DFT results

With LAK, we obtain for delafossite AgAlO2 [R-3m] (-0.5% biaxial strain in the (0001) plane) a volume per atom of 11.3 Å3/atom. In the lab, unstrained AgAlO2 (P63/mmc) shows a volume of 11.09 Å³/atom (diffraction).